Within PBEsol, ScPdGa (P-6m2) (remark: without LO-TO splitting) is found to have an ω_max(Γ) of 233 cm⁻¹.
Within vdW-DF2, SrCaCu2Cl8 (I422) (remark: doubtful: it includes the strain energy of another functional's geometry) is found to have an E_f of -1.7 eV/atom.
Within r2SCAN, the (110) surface of V3Mn2Fe (P4/mmm) (8.0 Å film) (remark: doubtful) is found to have a mean nearest-neighbor separation of 2.527 Å, a geometric slab thickness excluding atomic radii of 6.511 Å and a closest atom–atom distance of 2.442 Å.
Within HSE06+D3, a two-dimensional (2D) nanosheet of SnWMoS6 (Cm) (2 monolayers) is found to have a cleavage energy of 0.3 J m-2.
Ni3CuSn3 (Cm) was studied in MACE-MPA-0 (machine-learned potential), where its E_f equals -0.1 eV/atom.
Within PBEsol, the (110) surface of RbClF (I4/mmm) (8.4 Å film) is found to have a surface energy of 0.1 J m-2.
Within PBEsol, ZrTaCo2Ni2 (Imm2) is found to have a mixing enthalpy with respect to F-43m ZrTaCo4 and F-43m ZrTaNi4 of -3.853 meV atom⁻¹.
Na3As-type sodium phosphide was studied in SevenNet-0 (machine-learned potential), where its V/N equals 24 Å^3/atom. Experimentally, it has a volume of 23.32 Å³/atom (165 K, diffraction).
AgZn2GaO4 (Fmm2) was studied in MACE-MPA-0 (machine-learned potential), where its V/N equals 13 Å^3/atom.
Within HSE06, the (100) face of AgSbS (Pnma) (12.3 Å thick) is found to have a theoretical lowest direct band-gap energy E_dir of 1.399 eV.
Within r2SCAN+SOC, Mg4Y5Ag (P4/mmm) is found to have an average DOS within approximately ±0.4 eV of the Fermi level of 0.926 states/eV per atom.
Within PBEsol, the (100) face of Cs2IrFCl5 (I4mm) (7.1 Å thick) is found to have a magnetic moment of 0.1 Bohr magnetons per atom.